Calculated properties

BaAu2S2 [I41/amd]; r2SCANh; volume per atom: 27.1 Å³ per atom; vs experiment: volume 26.10 Å³/atom (293 K, diffraction)
In₂Cd₃Se₆ [R3, No. 146]; r2SCAN+rVV10; volume per atom: 28.8 Å³ per atom
HgTe [F-43m]; r2SCAN+rVV10; volume per atom: 34.8 Å³ per atom; vs experiment: volume 33.50 Å³/atom (diffraction)
Pt₂Ag₃LiO₆ [C2/m, No. 12]; HSE06; volume per atom: 12.6 Å³ per atom
LaMg6Ga2 [P4/mmm]; r2SCAN; volume per atom: 22.8 Å³ per atom
SnZrO₄ [Cmmm, No. 65]; r2SCAN0; volume per atom: 12.3 Å³ per atom
PtTa₁₈Ge₁₁ [C2, No. 5]; r2SCAN; volume per atom: 16.5 Å³ per atom
Hf₇AuO₁₆ [P1, No. 1]; r2SCAN; volume per atom: 11.3 Å³ per atom
ZnMgS₂ [P-4m2, No. 115]; r2SCAN; volume per atom: 21.1 Å³ per atom
Sn4Te3Se [P2/c]; r2SCAN+rVV10; volume per atom: 30.4 Å³ per atom
Zn₇TaGe₈As₁₂P₄ [P1, No. 1]; r2SCAN; volume per atom: 22.2 Å³ per atom
Cu₂USi₂ [I4/mmm, No. 139]; r2SCAN; volume per atom: 15.8 Å³ per atom; vs experiment: volume 15.75 Å³/atom (diffraction)